Calculated properties

Task: estimate the PET-OMat-S (machine-learned potential) result for Pb₅Si₃C₄ (space group Pm).
Answer: G_VRH 14.39 GPa and Young's modulus (Voigt–Reuss–Hill average) 38.05 GPa

Task: estimate the BLYP result for L12 NbRu3 (space group Pm-3m).
Answer: incompressibility 236 GPa

Q: What does GGA-PBEsol give for GeSi₉ (space group Cm) (uniaxial strain ∥ [010]: -2%)?
A: The length of lattice vector a is 12.82 angstrom, the lattice parameter b is 3.786 angstrom, the unit cell dimension c is 9.475 angstrom, the volumetric mass density is 2.693 g/cm³, the mean nearest-neighbour distance is 2.345 angstrom and the smallest first-neighbour distance of germanium is 2.371 angstrom.

Task: estimate the PET-OMat-S (machine-learned potential) result for ScAlAs₂ (space group R3m).
Answer: formation energy -0.62 eV per atom

Q: What does LDA give for SbO (space group Pm-3m)?
A: The mean atomic volume is 16.0 Å³ per atom.

Task: estimate the HSE06@PBE result for InAl3B2N6 (space group P3m1).
Answer: theoretical minimum direct band gap 2.072 eV

Q: What does GGA-PBE give for an ultrathin sheet of SbP?
A: The length of lattice vector a is 3.710 angstrom, the lattice parameter b is 5.292 angstrom, the mean nearest-neighbour distance is 2.469 angstrom, the vertical height h between the lowest and highest atoms is 2.438 angstrom, the smallest first-neighbour distance of antimony is 2.586 angstrom and the maximum distance from Sb to its first-shell neighbors is 2.817 angstrom.

Task: estimate the RPBE result for an ultrathin sheet of SnMoS₄.
Answer: vacuum work function 5.88 eV

Q: What does PET-OMat-S (machine-learned potential) give for WC-type NbN (space group P-6m2)?
A: The incompressibility is 316 GPa.
Measurements on NbN (hexagonal epsilon, P63/mmc) find a bulk modulus of 373 GPa (ceramic, 300 K, ultrasonic measurements).

Q: What does GGA-PBEsol give for Ni₂AuSn (space group Cmcm) (uniaxial strain ∥ [100]: -2.4%)?
A: The mean atomic volume is 14.2 Å³ per atom.

Q: What does GGA-PBEsol give for CoNiSi2 (space group Pmm2) (+4.5% shear strain between [001] and [010])?
A: The DOS near EF (about ±0.2 eV) is 0.416 states/eV per atom, the avg. Fermi velocity vF is 3.597 10⁵ m/s, the spin polarisation near the Fermi level is -24.39 % and the largest local spin magnetic moment μ_spin is 0.277 Bohr magnetons.

Q: What does SCAN give for Pd₃Fe (space group Pm3̄m) (at the lattice parameters of Ni₃Fe)?
A: The theoretical band gap is 0.00 eV.
As measured, unstrained Pd3Fe (Fm-3m) has a band gap of 0 eV (a metal, no gap).

Task: estimate the GGA-PBEsol result for 4H-SiC (uniaxial strain ∥ [11̄00]: +0.8%).
Answer: average lateral strain -0.121 %

Task: estimate the GGA-PBE result for AlB₃N₄ (space group R3m) (at 1.5 gigapascals).
Answer: volumetric strain -0.502 %

Task: estimate the GGA-PBE result for Cu3Au-type PtCu₃ (at the lattice parameters of PtNi₃).
Answer: lowest optical phonon frequency at Γ (imaginary shown as negative) 150.4 cm^-1

Q: What does r²SCAN give for MgAl (space group R3̄m)?
A: The mean atomic volume is 19.0 Å³ per atom.

Task: estimate the GGA-PBE result for Ti₃VO₈ (space group P4̄m2) (+1.6% uniaxial deformation along [001], cell otherwise fixed).
Answer: mean nearest-neighbour distance 1.943 angstrom, smallest first-neighbour distance of titanium 1.946 angstrom and maximum distance from Ti to its first-shell neighbors 2.037 angstrom

Q: What does GGA-PBE give for S-MgCuAl₂ (+1.5% [100]/[010] shear strain)?
A: The DOS near EF (about ±0.2 eV) is 0.275 states/eV per atom, the elastic strain energy is 0.421 meV atom⁻¹ and the τ is 0.518 GPa.

Task: estimate the SevenNet-0 (machine-learned potential) result for HfNbFe₄ (space group F4̄3m) (remark: without LO-TO splitting).
Answer: highest-frequency Γ mode without LO–TO splitting 295 cm^-1

Q: What does GGA-PBE give for an ultrathin sheet of GeSb₂Te₄?
A: The theoretical minimum direct band gap is 0.522 eV.

Q: What does LDA give for HfGeO₄ (space group P4̄m2)?
A: The conduction-band effective mass is 0.23 m_e.

Q: What does GGA-PBE give for cubic perovskite LaScO₃?
A: The volumetric mass density is 5.709 g/cm³, the mean nearest-neighbour distance is 2.204 angstrom, the length of lattice vector a is 4.070 angstrom and the ⟨d⟩ from the Sc site to its 6 NNs is 2.035 angstrom.
In the lab, LaScO3 (perovskite, Pnma) shows a density of 5.786 g/cm³ (from unit-cell volume).

Task: estimate the r²SCAN result for CuInS₂ (space group I4̄2d) (at the lattice parameters of CuInSe₂).
Answer: mean nearest-neighbour distance 2.485 angstrom and ⟨d⟩ from the S site to its 4 NNs 2.518 angstrom

Task: estimate the RPBE result for Ta2O5 (space group Pmm2) (+1% biaxial strain in the (001) plane).
Answer: hole conductivity effective mass (directional harmonic mean) 1.837 m_e

Q: What does SevenNet-0 (machine-learned potential) give for Sr₂AgInO₄ (space group P4/mmm)?
A: The lowest optical phonon frequency at Γ (imaginary shown as negative) is -73.21 cm^-1.

Q: What does rigid-ion Morse (force field) give for ZnSiO₃ (space group C2/m)?
A: The mean atomic volume is 9.6 Å³ per atom.
When ZnSiO3 (C2/c) is measured, the volume is 11.05 Å³/atom (diffraction).

Q: What does TPSS give for NaSb₂ (space group C2/m)?
A: The DOS near EF (about ±0.2 eV) is 0.092 states/eV per atom.

Q: What does r²SCAN give for TaNb₄C₅ (space group C2/m)?
A: The mean atomic volume is 11.2 Å³ per atom.

Task: estimate the SevenNet-0 (machine-learned potential) result for SiSn (space group P6₃/mmc) (remark: doubtful: it relaxed to a cell whose proportions differ from the given one's by over 8%).
Answer: mean atomic volume 23.3 Å³ per atom

Q: What does GGA-PBEsol give for Fe2MnNi2 (space group R-3m) (remark: doubtful)?
A: The volumetric mass density is 9.143 g/cm³, the mean nearest-neighbour distance is 2.432 angstrom, the length of lattice vector a is 2.437 angstrom, the unit cell dimension c is 30.09 angstrom and the ⟨d⟩ from the Mn site to its 12 NNs is 2.433 angstrom.

Q: What does LAK give for Sn₃Ge₃Si₄ (space group Imm2) (remark: doubtful: so small a gap may close between the k-points)?
A: The theoretical band gap is 0.07 eV.

Q: What does HSE give for YSc3B4O12 (space group R32)?
A: The theoretical band gap is 6.66 eV.